Compound & Space group & Case & Theory & Remark & Result & measured \\
\hline
β-Zr$_2$N$_2$S & - & - & PBE0+D3(BJ) & - & theoretical widest gap near the Fermi level 2.155 eV; theoretical gap between filled and empty levels 2.155 eV & Zr2N2S (P63/mmc): optical gap = 2.9 eV (film, nanostructure, 99 nm, ellipsometry) \\
thallium tetrafluoroaluminate (TlAlF$_4$) & I4/mcm, no. 140 & Ge atom occupying an Al lattice site, 1 out of 4 & mBJ & - & theoretical widest gap near the Fermi level 2.815 eV; theoretical gap between filled and empty levels 1.486 eV & - \\
Na3SbO3 & I-43m & N substituting for O, 1 in 12 & PBEsol & - & theoretical widest gap near the Fermi level 2.084 eV; theoretical gap between filled and empty levels 0.446 eV & - \\
beta-germanium(IV) nitride & - & neutral Ge interstitial, 42 atoms/cell & PBEsol0 & doubtful: the moment doesn't fit the electron count, so bands are partly filled on this k-mesh & theoretical widest gap near the Fermi level 2.193 eV; theoretical gap between filled and empty levels 0.000 eV; net spin moment of the cell 1.5 μB; largest spin moment on one atom 0.476 μB & - \\